Computed values

GaAl3N4 in Cm, -0.5% biaxial strain in the (001) plane
functional: PET-OMAD-S (machine-learned potential)
cell volume per atom: 11 Å^3/atom

Fe7CuC2 in P4/mmm, No. 123, -1.5% biaxial strain in the (001) plane
functional: PET-OMat-S (machine-learned potential)
cell volume per atom: 10 Å^3/atom

α-cristobalite SiO2 in P41212
functional: r²SCAN+D4
cell volume per atom: 14 Å^3/atom
lab value: volume 14.35 Å³/atom (diffraction)

HgCdSTe in R3m, No. 160
functional: MACE-MPA-0 (machine-learned potential)
cell volume per atom: 32 Å^3/atom

BiCuO2 in P4mm, No. 99
functional: PBE+D3(BJ)
cell volume per atom: 14 Å^3/atom

gamma-lithium orthovanadate, +3% uniaxial strain along [001]
functional: r2SCAN
cell volume per atom: 11 Å^3/atom
lab value: unstrained Li3VO4 (Pmn21): volume 10.65 Å³/atom (diffraction)

NiCo3Ir2 in C2/m, No. 12, +1.2% uniaxial strain along [001]
functional: SevenNet-0 (machine-learned potential)
cell volume per atom: 12 Å^3/atom

strontium aluminum tantalate in P4/mmm, No. 123, +1% biaxial strain in the (001) plane
functional: PET-MAD-S 1.6 (machine-learned potential)
cell volume per atom: 12 Å^3/atom